Calculated properties

Q: What does PET-OMAD-S+D3(BJ) (machine-learned potential) give for 2H-AgInO2 (P63/mmc) (remark: without LO-TO splitting)?
A: The top zone-centre optical mode is 658 1/cm.
Measurements on AgInO2 (3-layer polytype, R-3m) find a highest zone-centre phonon of 614 cm⁻¹ (powder, Raman).

Q: What does HSE give for SrAl₂SnO₆ (I4̄2m)?
A: The calculated bandgap is 2.35 eV.

Task: estimate the GGA-PBE result for Sr₂CaO₃ (P3̄m1) ((0001) in-plane biaxial strain of -1.2%).
Answer: lattice strain Δd/d_0 of the (0001) planes 0.708 %

Task: estimate the AM05 result for zinc blende BP.
Answer: Hill shear modulus 163.3 GPa, isotropic Young's modulus in the Voigt–Reuss–Hill (VRH) scheme 369.5 GPa, elastic stiffness constant C11 343.5 GPa, elastic stiffness constant C12 78.76 GPa and elastic stiffness constant C44 188.0 GPa
Measurements on it find a shear modulus of 136 GPa, a Young's modulus of 324 GPa, a C11 of 315 GPa (cubic, single crystal, 298 K), a C12 of 100 GPa (293 K) and a C44 of 160 GPa (293 K).

Q: What does r²SCAN give for zinc blende AlP (F4̄3m)?
A: The Poisson's ratio ν_H in the Hill approximation is 0.260, the empirical Vickers hardness estimate is 7.854 GPa, the longitudinal acoustic velocity (polycrystalline average) is 8.261 km s⁻¹, the polycrystalline shear wave velocity is 4.706 km s⁻¹ and the Debye characteristic temperature from elastic data is 569.1 K.
In the lab, AlP (F-43m) shows a microindentation hardness of 5.5 GPa and a Debye temperature of 687 K (300 K).

Task: estimate the SevenNet-0 (machine-learned potential) result for Hf₂N₂S (P3̄m1).
Answer: elastic stiffness constant C44 45.19 GPa, Poisson's ratio ν_H in the Hill approximation 0.361, longitudinal acoustic velocity (polycrystalline average) 4.831 km s⁻¹, polycrystalline shear wave velocity 2.252 km s⁻¹ and Debye characteristic temperature from elastic data 310.7 K

Q: What does GGA-PBE give for Fe₅Ni₂ (C2/m) ((001) in-plane biaxial strain of +2.4%)?
A: The cell volume per atom is 11.9 A^3/atom.

Task: estimate the r²SCAN result for In₈TeSSe₆ (Cm) ((100) in-plane biaxial strain of +1.6%).
Answer: electron effective mass m* 0.11 m₀